Calculations on rhombohedral AlInO3 in R3c with DFT-PBEsol yield a computed minimum direct energy gap of 2.450 eV.
Calculations on trigonal Ga4SSe2Te in P3m1 with PBE+D3(BJ) yield a computed minimum direct energy gap of 0.554 eV.
With B3LYP, we obtain for ZnO in F-43m a computed minimum direct energy gap of 2.676 eV. In experiments on it, the band gap is 3.27 eV (zinc blende).
With GLLB-SC, we obtain for rock-salt LiCl in Fm-3m (at 6 GPa) a computed minimum direct energy gap of 11.19 eV. In experiments on LiCl (rock salt, Fm-3m) at ambient pressure, the band gap is 9.4 eV (mostly low-temperature values).
With r2SCAN+D4, we obtain for chalcopyrite MgN2Si (ε_biax = -3.6% in the (001) plane) a computed minimum direct energy gap of 4.479 eV. When MgN2Si (Pna21) is measured, the smallest direct gap is 6.35 eV (film, optical transmittance).
With HSEsol, we obtain for Ba2SrZr3O9 in Cmmm a computed minimum direct energy gap of 4.933 eV.
Calculations on rock salt HRb with AM05 yield a computed minimum direct energy gap of 2.840 eV. When it is measured, the optical gap is 4.91 eV (at an unstated temperature, by optical transmission).
With LAK, we obtain for half-Heusler TiCoSb in F-43m (+1.2% uniaxial strain along [110]) a computed minimum direct energy gap of 1.895 eV.
With DFT (LDA), we obtain for orthorhombic GeO4Sn in Cmmm (uniaxial strain ε = -1.5% along [010]) a computed minimum direct energy gap of 0.986 eV.
With DFT-PBE, we obtain for a 2D sheet of Bi4O3Te3 a computed minimum direct energy gap of 0.571 eV.
With HSEsol, we obtain for layered LiNbO2 (uniaxial strain ε = -3.6% along [0001]) a computed minimum direct energy gap of 2.338 eV.
With PBE0@PBE, we obtain for Tl2TeCl6 in Fm-3m (-2% uniaxial strain along [001]) a computed minimum direct energy gap of 3.993 eV.
With DFT-r2SCAN, we obtain for rock salt BaTe (uniaxial strain ε = +2.4% along [001]) a computed minimum direct energy gap of 2.333 eV.
Calculations on SnSi2O6 in C222 with DFT-PBE yield a computed minimum direct energy gap of 3.340 eV.
Calculations on luzonite-type AlAs4Ga3 with DFT-PBE yield a computed minimum direct energy gap of 0.524 eV. When Ga0.75Al0.25As (alloy, F-43m) is measured, the band gap is 1.81 eV (film, 300 K, direct, reflectivity).
Calculations on trigonal BInN2 in P3m1 with DFT-PBE yield a computed minimum direct energy gap of 0.792 eV.